Simulation summary

In the lab, Ba2O6SbSc (Fm-3m) shows a band gap of 4.2 eV (powder, diffuse reflectance). At the QSGW with the vertex level, double perovskite Ba₂O₆SbSc shows a vertex-corrected QSGW band gap of 6.69 eV and a lowest direct QP bandgap (QSGW incl. vertex correction) of 6.69 eV.